Compound & Space group & measured & Functional & Bulk modulus K [GPa] \\
\hline
KBe2(BO3)F2 & R32 & bulk modulus = 32 GPa (synchrotron powder XRD to 9.7 GPa) & r²SCAN & 54 \\